compound, space group, system, theory, remark, result, measured
rhombohedral ordered Al₀.₅Ga₀.₅N, "R3m, #160", -, PBEsol, -, computed electronic band gap 2.59 eV, -
YGaAlN3, P21, -, PBE, -, mean atomic volume 13.1 Å^3/atom, -
orthorhombic SnTiO₃, "Amm2, #38", -, PBE0, -, computed minimum direct energy gap 3.568 eV, -
orthorhombic Fe₂Co₃Pt₃, "Pmmm, #47", -, MACE-MPA-0 (machine-learned potential), -, enthalpy of formation -0.15 eV atom⁻¹, -
monoclinic Ag₂Cu₃InSn₂, "Pm, #6", sheared by +1.5% between the [001] and [010] axes, PBE, -, electronic density of states near the Fermi level (within about 0.2 eV) 0.351 states/eV per atom; E(ε) − E(0) 0.329 meV/atom; τ 0.376 GPa, -
alpha-GeTe, R3m, "+1.5% biaxial strain in the (0001) plane, other dimensions held", HSE06@PBE, -, computed minimum direct energy gap 0.843 eV, -
cubic Y₂MnFeO₆, "Fm3̄m, #225", -, PBE+U, -, electronic density of states near the Fermi level (within about 0.2 eV) 0.355 states/eV per atom; spin polarization near E_F -13.12 %; maximum local spin moment 3.964 μB, -
monoclinic potassium metasilicate, "C2/c, #15", using the K₂CO₃ cell parameters, PBE, -, effective mass of electrons 0.54 m0, -
tetragonal CdPbAs₂, "P4̄m2, #115", pressurized to 2 GPa, PBE, doubtful, electronic density of states near the Fermi level (within about 0.2 eV) 0.148 states/eV per atom, -
SnSi5Ge6, Cm, "+1% uniaxial strain along [010], other dimensions held", rev-vdW-DF2, -, effective mass of electrons 0.28 m0, -
cubic sodium oxide, "Pn3̄m, #224", -, r²SCAN, -, mean atomic volume 20.7 Å^3/atom, Na2O (Fm-3m): volume = 14.25 Å³/atom (diffraction)
tetragonal Sr₃Hf₂ZrO₉, "P4/mmm, #123", "biaxial ε_∥ = -3%, (001) plane", r²SCAN, -, harmonic mean of the directional hole effective masses 1.245 m0; E(ε) − E(0) 36.26 meV/atom; average in-plane stress (σ_xx + σ_yy)/2 (tensile > 0) -14.57 GPa, -
Ti3Sn, Pm-3m, -, PBEsol, -, mean atomic volume 17.4 Å^3/atom, -
CdHgZn6S8, P3m1, -, TPSS, -, effective mass of electrons 0.19 m0, -
cubic WRuAgAl, "F4̄3m, #216", -, PBE, doubtful, electronic density of states near the Fermi level (within about 0.2 eV) 0.350 states/eV per atom, -
Ni2Al5, I4/mmm, -, PBEsol, -, mean atomic volume 13.7 Å^3/atom, -